Calculated properties

* KTaO3 (potassium tantalum oxide) (space group Pm-3m): SevenNet-l3i5 (machine-learned potential) mean atomic volume 13.1 Å^3/atom [expt.: volume = 12.69 Å³/atom (298 K, diffraction)]
* VTiSi (space group P4/nmm), uniaxially strained by +2% along [100]: PBEsol mean atomic volume 14.1 Å^3/atom
* ZnCuNiMg (space group F-43m), under 10 GPa: LDA density of states within about 0.2 eV of the Fermi energy 0.372 states/eV per atom, average band velocity magnitude at EF 8.490 10⁵ m/s
* Al5N3O3 (space group Pmm2): r2SCAN50 mean atomic volume 11.0 Å^3/atom